DFT results

| Crystal | Symmetry | Case | experiment | Functional | Computed electronic band gap [eV] |
|---|---|---|---|---|---|
| CsCl-type RhMg | - | (110) slab, 6.6 Å thick | - | rVV10 | 0.00 |
| Al2GaPAs2 | I-4m2, tetragonal | - | - | RPBE | 1.40 |
| Nb3HfN4 | Imm2, orthorhombic | (100) slab, 6.0 Å thick | - | GGA-PBE | 0.00 |
| ordered PbSe0.5Te0.5 | P-1, triclinic | (001) slab, 7.3 Å thick | bulk PbSe0.5Te0.5 (alloy, Fm-3m): band gap = 0.3 eV (300 K, optical gap) | r2SCAN meta-GGA | 0.49 |
| ordered Sn0.75Si0.25O2 | R-3, rhombohedral | - | - | PBE0 | 3.33 |
| SnPbTe2 | P4/mmm, tetragonal | (110) slab, 12.7 Å thick | - | HSE06 hybrid DFT | 1.09 |
| LiCd | Fd-3m | (110) surface, 9.2 Å film | - | BLYP | 0.00 |
| PtSnSSe3 | C2/m, monoclinic | nanosheet, layer count 1 | - | HSE06@PBE | 1.45 |